Calculated properties

LDA run on ZnGa2O4 (Imma, no. 74) finished: computed band gap = 1.4 eV
HISS run on epsilon-Ag3Sn (Pmmn), -1.5% uniaxial strain along [010] finished: computed band gap = 0.0 eV [experimental value: unstrained Ag3Sn (Pmmn): band gap 0 eV (a metal, no gap)]
HSE06 run on Cu3Co4Ge2 (P-3m1, no. 164) finished: total magnetic moment per atom = 0.8 μ_B/atom
r2SCAN run on AlP (P42/mnm, no. 136) finished: volume = 21 Å^3/atom
r2SCAN run on PtAuAl2 (Fm-3m, no. 225), on the lattice of PtPdAl2 finished: mean distance to the closest neighbouring atom = 2.648 Å, Au-site bond length averaged over the 8 nearest neighbours = 2.648 Å
PET-OMAD-S (machine-learned potential) run on Ti3Nb3C4Si2 (P3m1) finished: lowest optical-branch frequency at the BZ center (negative for an imaginary mode) = 79.31 cm-1
r2SCAN run on AlW4 (I4/m, no. 87) finished: lowest optical-branch frequency at the BZ center (negative for an imaginary mode) = 152.9 cm-1
PBEsol run on MgSnBr6 (R-3, no. 148), -3% biaxial strain in the (0001) plane finished: strain energy = 6.825 meV per atom, average in-plane stress (tensile positive) = -1.442 GPa
r2SCAN run on Ni3Sn (P63/mmc) finished: volume = 13 Å^3/atom [experimental value: volume 12.89 Å³/atom (diffraction)]
r²SCAN+rVV10 run on PdNb2Se6 (C2/m), on the lattice of PdNb2S6 (remark: without LO-TO splitting) finished: maximum zone-center phonon frequency (no LO-TO splitting) = 314 cm-1
PBEsol run on LaCdO2Br (I4mm) finished: computed band gap = 1.3 eV
r2SCAN run on SbInTe2 (R-3m) finished: incompressibility = 36 GPa